Calculated properties

Li2GeTeO6 (space group No. 146) was studied in r²SCANh, where its calculated smallest direct gap equals 5.40 eV, its theoretical density equals 5.01 g/cc and its ΔE vs. competing phases equals -18 meV per atom. In the lab, it shows a band gap of 4.65 eV (powder, diffuse reflectance).
KGeF3 (space group R-3m) was studied in r²SCAN+rVV10, where its calculated smallest direct gap equals 4.70 eV.
Li2CN2 (space group Pnnm) was studied in r²SCAN+rVV10, where its calculated smallest direct gap equals 5.20 eV.
Cs2CoPdF6 (space group P4/mmm) was studied in r²SCAN+U, where its calculated smallest direct gap equals 1.83 eV.
Within HSE06, RbBaCuC4 (space group No. 160) is found to have a calculated smallest direct gap of 3.80 eV, a theoretical density of 2.65 g/cc and a ΔE vs. competing phases of 340 meV per atom.
Sr2NiSbO6 (space group No. 87) was studied in r²SCAN+U, where its calculated smallest direct gap equals 0.79 eV.
Within HSE06, Cs3BiO4 (space group No. 121) is found to have a calculated smallest direct gap of 3.43 eV.
Within r²SCAN+rVV10, Cs6OTeBr2 (space group No. 146) is found to have a calculated smallest direct gap of 1.45 eV.
Within HSE06, CsTiBO4 (space group No. 216) is found to have a calculated smallest direct gap of 5.88 eV, a theoretical density of 3.89 g/cc and a ΔE vs. competing phases of 30 meV per atom.
Within HSEsol, YAgSe2 (space group No. 109) is found to have a calculated smallest direct gap of 2.47 eV, a theoretical density of 6.15 g/cc and a ΔE vs. competing phases of 47 meV per atom. When YAgSe2 (orthorhombic, AgErSe2 type, P212121) is measured, the density is 5.79 g/cm³ (X-ray density).
CuTiF6 (space group P4/mmm) was studied in HSE06, where its calculated smallest direct gap equals 1.66 eV and its theoretical density equals 2.82 g/cc.
Within HSE06, Cs2Ca3Ge8 (space group No. 148) is found to have a calculated smallest direct gap of 1.30 eV.
Within HSE06, KNdO2 (space group No. 166) (remark: 4f levels left out) is found to have a calculated smallest direct gap of 5.19 eV.
sulvanite-type Cu3TaS4 (space group No. 215) was studied in HSE06, where its calculated smallest direct gap equals 3.43 eV.
Within r²SCAN+U, tetragonal spinel MgMn2O4 is found to have a calculated smallest direct gap of 1.75 eV.
Within HSE06, Cs2AuI (space group No. 166) is found to have a calculated smallest direct gap of 3.66 eV, a theoretical density of 4.46 g/cc and a ΔE vs. competing phases of 9 meV per atom.
FeSeS (space group P213) was studied in HSE06, where its calculated smallest direct gap equals 1.84 eV.
Lu2GeO5 (space group No. 36) was studied in HSE06, where its calculated smallest direct gap equals 4.12 eV, its theoretical density equals 7.96 g/cc and its ΔE vs. competing phases equals 105 meV per atom.
BiSnO2I (space group No. 63) was studied in HSE06, where its calculated smallest direct gap equals 2.50 eV and its theoretical density equals 7.49 g/cc.
Within HSE06, Cs5At4Cl (space group P4/mmm) is found to have a calculated smallest direct gap of 4.05 eV.
SrZn2OS2 (space group No. 44) was studied in HSE06, where its calculated smallest direct gap equals 3.61 eV, its theoretical density equals 4.21 g/cc and its ΔE vs. competing phases equals -4 meV per atom.
Ba2OICl (space group No. 46) was studied in HSE06, where its calculated smallest direct gap equals 4.59 eV.
Rb2Ba2V3F12 (space group No. 148) was studied in r²SCAN+rVV10, where its calculated smallest direct gap equals 2.62 eV.
Within HSE06, Li4(PO4)F (space group No. 82) is found to have a calculated smallest direct gap of 8.47 eV.